Simulation summary

formula  space group  case  method  remark  result  expt.
W₅Ta₂  R-3m, rhombohedral  -  DFT-LDA  -  net magnetic moment μ 0.0 μ_B/atom  -
K2C2  I41/acd  -  r2SCAN+rVV10  -  volume 26 Å³/atom  volume = 26.00 Å³/atom (diffraction)
GaBP₂(211) slab  I-42d, tetragonal  -  r2SCAN meta-GGA  -  surface energy γ 1.4 J/m2  -
AlY₃O₆  Cmc2₁, orthorhombic  Agᵢ center  the study of a defect (r2SCAN, against HSE06's band edges)  -  E_form (mid-gap Fermi level, growth conditions favoring the defect) 4.72 eV; ΔEf of the interstitial (EF at mid-gap, μ of the pure element) 4.72 eV  -
Ba₂GeS₄  P2₁/m, monoclinic  -  r2SCAN meta-GGA  -  volume 28 Å³/atom  Ba2GeS4 (Pnma): volume = 26.92 Å³/atom (diffraction)
MgCd2Te3  Cc  -  the study of doping limits (r2SCAN+rVV10, against HSE06's band edges)  -  E_CBM − E_pin for n-type doping 0.00 eV; lowest Fermi level attainable by p-type doping, referenced to the VBM 0.06 eV; lower of the n-type and p-type doping limits 0.00 eV  -
InNaSb  C2/m, monoclinic  -  r2SCAN meta-GGA  -  ρ 4.50 g/cm^3; ΔE vs. competing phases 1 meV atom⁻¹; atomization energy per atom 2.42 eV atom⁻¹  -
Ti6AlC4  Pmma  -  r2SCAN meta-GGA  -  bulk modulus 178 GPa  -
V₄CaO₉  P4/n, tetragonal  -  r2SCAN meta-GGA  -  volume 12 Å³/atom  volume = 12.42 Å³/atom (diffraction)
bismuth arsenide(01-15) slab  R3m, rhombohedral  -  r2SCAN meta-GGA  -  surface energy γ 0.4 J/m2  -
VCrGeC  P-3m1  (0001) surface, no spin  DFT (PBEsol)  -  surface energy γ 2.2 J/m2  -
monoclinic indium vanadate  C2/m, monoclinic  -  HSE06 hybrid DFT  without LO-TO splitting  top zone-centre optical mode 1005 cm^-1  InVO4 (Cmcm): highest zone-centre phonon = 918 cm⁻¹ (Raman)
ReTi₂(0001) slab  P-3m1, trigonal  -  RPBE  -  RPBE molecular adsorption energy of N₂ -1.73 eV  -
mercury indium sulfide thiospinel  -  -  r2SCAN meta-GGA  -  high-frequency dielectric constant ε∞ (r2SCAN) 7.70  -
Ni₄SrO₈  R-3m, rhombohedral  start: r²SCAN  spin-polarised G₀W₀@r2SCAN  -  energy of the lowest unoccupied d state above the CBM (G0W0 from r2SCAN) 0.00 eV  -
ZnAu₆Mg₃  P2₁/m, monoclinic  -  r2SCAN meta-GGA  -  bulk modulus 106 GPa  -